{"compound": "ordered Ge0.3Si0.7", "space_group": "No. 44", "system": "under uniaxial strain of -0.5% in the [010] direction", "method": "Tersoff (force field)", "remark": "without LO-TO splitting", "highest zone-center phonon frequency [cm⁻¹]": 523, "measured": "Ge0.3Si0.7 (alloy, Fd-3m): highest zone-centre phonon 499 cm⁻¹ (film, Raman)"}